* CaSn2O3 (space group Pnma): HSE06 hybrid DFT computed E_g^dir 2.18 eV
* monoclinic tin telluride (SnTe5) (space group P2/m), (11-1) face: r2SCAN+rVV10 workfunction 4.9 eV
* orthorhombic lutetium copper oxide (LuCuO3) (space group Pnma): derived from AMSET without the carriers' screening of phonons (r2SCAN's bands fitted to HSE06's, with spin-orbit coupling), and from the phonons' Boltzmann equation (r2SCAN+U) maximum n-type thermoelectric figure of merit at 900 K (κ_L scaled from 300 K) 0.383
* orthorhombic calcium titanate: r2SCAN with independent particles and HSE06's gap, where absorption reaches 1 per μm optical absorption edge taken at α = 1 μm⁻¹ 3.99 eV
* LaTaON2 (space group Fmmm), (101) surface: r2SCAN meta-GGA E_surf 1.4 J/m^2
* rhombohedral calcium nickel fluoride (CaNiF6) (space group R-3): r2SCAN meta-GGA ρ_calc 3.46 g/cm³, energy relative to the most stable decomposition products -95 meV/atom, cohesive energy per atom 4.18 eV atom⁻¹
* orthorhombic cadmium beryllium selenide (CdBe2Se3) (space group Fdd2): AMSET without the carriers' screening of phonons (r2SCAN's bands fitted to HSE06's, with spin-orbit coupling) p-type carrier mobility at 600 K computed with AMSET 15 cm²/(V s), AMSET-calculated p-type power factor maximized over carrier concentration at 600 K 6.4 μW/(cm K²), thermoelectric power from AMSET for 10¹⁹ holes/cm³ at 600 K 377 μV/K, p-type zT_max at 600 K for an assumed κ_lat 0.31, hole drift mobility along the second-best axis at T = 600 K from AMSET 14 cm²/(V s), intrinsic hole–polar-phonon scattering rate at 600 K 137.9 per ps
* monoclinic potassium bismuth oxide (KBiO2) (space group C2/c): HSE06 hybrid DFT computed E_g^dir 2.87 eV, computed E_g^SOC 2.83 eV, ρ_calc 5.90 g/cm³, energy relative to the most stable decomposition products -37 meV/atom
* orthorhombic magnesium beryllium telluride (MgBe2Te3) (space group Cmc21): HSE06 hybrid DFT computed E_g^dir 3.37 eV
* triclinic tetravanadium heptoxide (space group P-1): r2SCAN+U with independent particles and r2SCAN+U's gap spread of the absorption onset energy E_onset between polarisations 0.17 eV, electronic contribution to the relative permittivity at the independent-particle level 11.36, optical absorption coefficient α at 589 nm 13.77 per μm, photovoltaic efficiency limit for an absorber thickness of 30 nm 1.64 %
* double perovskite strontium yttrium niobate: r2SCAN with independent particles and HSE06's gap, at 589 nm birefringence Δn at 589 nm for a photon energy below the direct gap 0.010, refractive index at 589 nm (for photon energies below the direct gap) 2.05
* Na2Pt(OH)6 (space group P-3): r2SCAN+rVV10 average volume per atom 9 Å^3/atom [lab value: volume 9.33 Å³/atom (diffraction)]
* tetragonal Ba2CoSi2O7: r2SCAN+U, with HSE06's ε∞ ε_s 8
* orthorhombic scandium vanadium phosphide (ScVP) (space group Pnma), (001) face: r2SCAN meta-GGA workfunction 3.5 eV
* rhombohedral intermetallic Ho2MgFe3 (space group R-3m): r2SCAN meta-GGA ρ_calc 7.99 g/cm³, energy relative to the most stable decomposition products 176 meV/atom, DOS at E_F 0.55 per eV per atom
* CoTa6C3S6 (space group C2/m): r2SCAN meta-GGA magnetic moment 0.0 μ_B/atom
* antifluorite K2O (space group Fm-3m): r2SCAN meta-GGA ρ_calc 2.43 g/cm³, energy relative to the most stable decomposition products -194 meV/atom, cohesive energy per atom 2.68 eV atom⁻¹ [lab value: density 2.32 g/cm³ (CaF2 type), cohesive energy 2.72 eV per atom (heats of formation)]
* orthorhombic MgFeAl6Si2O12(BO3)2 (space group Pmc21): r2SCAN+U magnetic moment 0.0 μ_B/atom
* hexagonal intermetallic Sc2MnNi3 (space group P63/mmc): r2SCAN meta-GGA G 64 GPa, modulus of elasticity in tension 166 GPa
* Sb2Si3O9 (space group P63/m): HSE06+D3 formation energy per atom -2.4 eV atom⁻¹
* monoclinic actinium zinc silicide (Ac3Zn2Si4) (space group C2/m), (001) face: r2SCAN+rVV10 workfunction 3.7 eV
* rhombohedral cesium erbium telluride (CsErTe2) (space group R-3m): PBEsol, with the gap widened to HSE06's (remark: 4f levels left out) optical dielectric constant ε_∞ with the gap opened to match HSE06 6.2, static dielectric constant with the band gap corrected to the HSE06 value 15.0
* tetragonal zirconium nickel phosphide (ZrNi4P2) (space group P42/mnm), (110) face, ISPIN = 1: r2SCAN meta-GGA E_surf 2.1 J/m^2
* hexagonal magnesium platinum aluminum germanide (Mg3PtAl3Ge2) (space group P-62m): r2SCAN, from the optical spectrum ω_p,intra 4.34 eV